Computed values

La2YScO6 [P-6m2], under uniaxial strain of -3% in the [0001] direction
functional: mTASK
calculated minimum direct band gap: 3.311 eV

C10H8 [P2_1/c], at 0.5 gigapascals
functional: SCC-DFTB+LJ (tight binding)
calculated minimum direct band gap: 3.510 eV
lab value: C10H8 (P21/c) at ambient pressure: band gap 5.5 eV (upper end of the quoted range of measured gaps)

C5H3I2N [Fmm2], at 3 gigapascals
functional: HSE06+D3
calculated minimum direct band gap: 4.186 eV
directional harmonic mean hole mass ⟨1/mh*⟩⁻¹: 0.746 m0

Ag4C4N4Te3S [Pm], ε_biax = +1.5% in the (001) plane
functional: r2SCAN
calculated minimum direct band gap: 1.941 eV